DFT results

We ran r²SCAN on tetragonal TiAgAl2 [I-4m2, #119] and found that its energy of formation is -0.2 eV/atom.

We ran GGA-PBEsol on Cd3Pb [Pm-3m] (remark: doubtful: the cell and its end members may not have kept one structure) and found that its energy of mixing from Pb and Cd in the Fm-3m structure is 49.33 meV/atom.

When hcp hafnium metal (under +4.5% shear between [0001] and [11-20]) is calculated with PET-OMAD-S (machine-learned potential), the energy relative to the unstrained cell is 5.057 meV/atom and the shear stress is 1.655 GPa.

We ran HSE on RhS2 [Pa-3] and found that its theoretical band gap is 0.0 eV.

When tetragonal LiBGeSe4 [I-4, #82] is calculated with r2SCAN+D3(BJ), the theoretical smallest direct gap is 2.580 eV.

Measurements on unstrained LaH2 (Fm-3m) find a volume of 15.09 Å³/atom (diffraction). We ran GGA-PBE on fluorite-type lanthanum dihydride [Fm-3m, #225] ((001)-plane biaxial strain: +0.5%) and found that its volume is 15 Å³/atom.

We ran GGA-PBEsol on B1 yttrium monoselenide and found that its electrons' mean free path at 300 K is 3.603 nm.

We ran GGA-PBE on tetragonal TiNbMoAl5 [P4/mmm, #123] (remark: doubtful: it includes the strain energy of another functional's geometry) and found that its energy of formation is -0.3 eV/atom.